Calculated properties

Task: estimate the r2SCAN+SOC result for RhSn2 in Cmce (-2% uniaxial strain along [100]) (remark: doubtful: the average over energy may be far from the value at the Fermi level itself, and can even change the other way).
Answer: density of states within about 0.4 eV of the Fermi level 0.362 states/eV per atom

Q: What does DFT (r2SCAN) give for V2Mn4GeSi in P4/mmm (remark: without LO-TO splitting)?
A: The top optical phonon is 379 cm⁻¹.

Task: estimate the DFT (r2SCAN) result for coesite (SiO2) (-1.6% uniaxial strain along [001]) (remark: doubtful: a label or description may not fit the structure that was computed).
Answer: calculated band gap 6.55 eV
In experiments on unstrained SiO2 (quartz, P3121), the band gap is 9.0 eV (approximate).

Q: What does hybrid DFT (HSE06) give for MgCd3S3Se in Pmmm (-0.75% biaxial strain in the (100) plane)?
A: The volume is 20.2 Å³ per atom.

Q: What does r2SCAN+D4 give for SOCl2 in P2_1/m?
A: The hole mass (harmonic mean over directions) is 2.833 m_e.

Q: What does HSEsol give for Ba2Mg4Au2ZnCd in P4mm?
A: The volume is 26.0 Å³ per atom.

Task: estimate the hybrid DFT (HSE06) result for GaIn2N3 in Imm2.
Answer: calculated band gap 1.04 eV

Task: estimate the WC result for C4H14I2CoN2O6 in P2_1/c.
Answer: largest spin moment on one atom 2.451 μB

Q: What does revTPSS give for Mn5Si3 in P6_3/mcm (+1% biaxial strain in the (0001) plane) (remark: doubtful: the average over energy may be far from the value at the Fermi level itself, and can even change the other way)?
A: The density of states within about 0.4 eV of the Fermi level is 1.068 states/eV per atom.

Q: What does HSE06+D3(BJ) give for C10H8ClP3 in P-1?
A: The volume is 12.8 Å³ per atom.

Task: estimate the DFT (PBEsol) result for Sr2AgAuBi2 in P-4m2 (+2% uniaxial strain along [100], other dimensions held).
Answer: density of states within about 0.2 eV of the Fermi level 0.100 states/eV per atom, energy relative to the unstrained cell 2.608 meV/atom and uniaxial stress, positive in tension 1.374 GPa

Task: estimate the r2SCAN+rVV10 result for MnGeSe4 in P2/m (spins ferromagnetic).
Answer: density of states within about 0.4 eV of the Fermi level 0.309 states/eV per atom, spin polarisation near the Fermi level 17.11 % and largest spin moment on one atom 3.162 μB

Q: What does r2SCAN+D4 give for C17H15NO4 in P1 (at 3 GPa)?
A: The volume is 8.1 Å³ per atom.
When C17H15NO4 (P1) at ambient pressure is measured, the volume is 10.02 Å³/atom (293 K, diffraction).

Task: estimate the HSE12 result for AuAl3In2Se8 in P-4 (on the lattice of AgAl3In2Se8).
Answer: calculated band gap 1.69 eV

Task: estimate the DFT (PBEsol) result for MoPt7 in P-6m2.
Answer: lowest optical phonon at the zone centre (negative if imaginary) 51.52 cm⁻¹

Q: What does DFT (PBEsol) give for Gd2HfN2S2 in I4/mmm?
A: The largest spin moment on one atom is 6.761 μB.

Q: What does MACE-MPA-0 (machine-learned potential) give for Ba2PtIrSb2 in P-6m2 (remark: without LO-TO splitting)?
A: The top optical phonon is 158 cm⁻¹.

Q: What does SG4 give for Sn2BiAsSe2S3 in Cm?
A: The reflectance at 589 nm is 56.26 %, the refractive index at 589 nm is 3.727, the refractive index at 193 nm is 1.167 and the extinction coefficient at 193 nm is 1.738.

Task: estimate the hybrid DFT (HSE06) result for Hf4Rh4Sb3As in P-43m.
Answer: energy of formation -1.22 eV per atom

Task: estimate the SevenNet-0 (machine-learned potential) result for Sc4Ag2PdAl in R-3m.
Answer: shear modulus (Hill average) 11.41 GPa, Young's modulus (Hill average) 32.66 GPa, elastic constant C11 97.26 GPa, elastic constant C12 71.17 GPa, elastic constant C13 64.98 GPa and elastic constant C33 124.9 GPa

Task: estimate the DFT-LDA result for Pt5CuSi in P4/mmm.
Answer: density of states within about 0.2 eV of the Fermi level 0.797 states/eV per atom

Task: estimate the DFT-LDA result for Ga4Al4Se7S in P3m1 (remark: doubtful: it includes the strain energy of another functional's geometry).
Answer: energy of formation -0.66 eV per atom

Q: What does rSCAN give for Ru4Si3Ge in R3 (remark: doubtful: the gap is so narrow that the bands may be inverted)?
A: The mean electron mass is 1.13 electron masses.

Task: estimate the DFT (r2SCAN) result for MnCo2In in Fm-3m.
Answer: elastic constant C12 95.79 GPa, elastic constant C44 102.0 GPa, largest spin moment on one atom 3.496 μB, Poisson's ratio (Hill average) 0.261, longitudinal speed of sound in a polycrystal 4.912 km/s and transverse speed of sound in a polycrystal 2.792 km/s

Task: estimate the HSE06+D3 result for LuHBrI in P3m1.
Answer: energy relative to the P-3m1 order with 10% unlike pairs 0.056 meV/atom

Q: What does r2SCAN+rVV10 give for BiNbO4 in Cmc2_1?
A: The hole mass (harmonic mean over directions) is 1.532 m_e.

Task: estimate the hybrid DFT (HSE06) result for Cs2CuAuCl2Br4 in I4/mmm (-3% uniaxial strain along [100], other dimensions held).
Answer: calculated band gap 1.19 eV

Task: estimate the evGW@r2SCAN result for MgC2 in P42/mnm (+1.5% biaxial strain in the (110) plane).
Answer: calculated band gap 5.34 eV

Q: What does OFR2 give for Ti4AgAl5 in P4/mmm?
A: The calculated band gap is 0.00 eV.

Task: estimate the DFT (PBEsol) result for Ti2TaNbNi2Si10 in I4/mmm.
Answer: energy of formation -0.34 eV per atom

Task: estimate the PET-MAD-S 1.6 (machine-learned potential) result for WC-type TaN.
Answer: volume 10.7 Å³ per atom
In the lab, it shows a volume of 10.78 Å³/atom (diffraction).

Q: What does hybrid DFT (HSE06) give for RbZn2I5 in C2?
A: The mean distance from the Rb site to its 14 nearest neighbours is 4.472 Å.